UAsTe (space group P4/nmm) | r2SCAN+SOC | N(E) within ~0.2 eV of EF 1.011 states/eV per atom | largest on-site spin moment 2.273 μB | maximum absolute local orbital moment 1.375 μB [measured: UAsTe (I4/mmm): ordered moment = 1.59 μB (for U, at liquid helium temperature, by neutron diffraction)]
Ba3IrO6 (space group Fm-3m, #225) | r2SCAN | formation energy per atom -2.20 eV per atom
stannite-type silver zinc tin sulfide, at a pressure of 1.5 GPa | HSE06 | atomic volume 22.6 A^3/atom
NiWO4 (nickel tungstate) (space group P2/c, #13), +4.5% strain applied along the [010] axis | mBEEF | net magnetization 0.33 Bohr magnetons per atom
Ge5SSe3Te (space group R3m, #160), R3m ordered phase, 7% dissimilar pairs | GAM (remark: doubtful: it includes the strain energy of another functional's geometry) | energy measured from that of the R3m ordering with an unlike-pair fraction of 29% 0.580 meV atom⁻¹
Ta3WB3 (space group R3m, #160), +1.5% strain applied along the [0001] axis | r2SCAN | strain averaged over the two transverse directions -0.471 %
Rb2Pt3S4 (space group Fmmm, #69), -3% equibiaxial strain in (001), other strain components zero | LDA | effective mass of electrons 0.75 mₑ
Au2CoSn (space group P4/mmm, #123) | r2SCAN (remark: doubtful: it relaxed to a cell whose proportions differ from the given one's by over 8%) | atomic volume 17.9 A^3/atom
SrSnO3 (space group R-3) | SOGGA11 | atomic volume 15.6 A^3/atom [measured: SrSnO3 (Pnma): volume = 13.07 Å³/atom (diffraction)]
CaAuO2 (space group Cmmm, #65) | GAM | atomic volume 14.7 A^3/atom
Ta3Co4Ge2Si2 (space group Immm, #71) | r2SCAN | bulk modulus B 230 GPa
BaCaMg4Bi4 (space group Cmme, #67), at the lattice parameters of BaCaMg4Sb4 | HSE06 | mean nearest-neighbour (NN) spacing 3.034 Å | ⟨dNN⟩ (Bi site, 4-fold coordination) 2.913 Å
Mg3HfTi2Ag6 (space group Cmmm, #65), under uniaxial strain of +2% in the [100] direction, other dimensions fixed | PBEsol | N(E) within ~0.4 eV of EF 0.713 states/eV per atom | spin polarisation near the Fermi level 6.49 % | largest on-site spin moment 0.831 μB | E_strained − E_unstrained 2.557 meV atom⁻¹ | uniaxial stress (tension positive) 2.457 GPa
cation-ordered rock-salt lithium orthoniobate | GW (G0W0 from r2SCAN) | theoretical band gap 6.29 eV
Ga3Al2P4As (space group R3m, #160) | MS1 | mh* (harmonic average over directions) 0.261 mₑ
SrRuO3 (SRO) (space group I4/mcm, #140), at a pressure of 3 GPa | HSE06 | largest on-site spin moment 1.437 μB [measured: SrRuO3 (Pnma) at ambient pressure: ordered moment = 1.4 μB (for Ru, neutron powder diffraction)]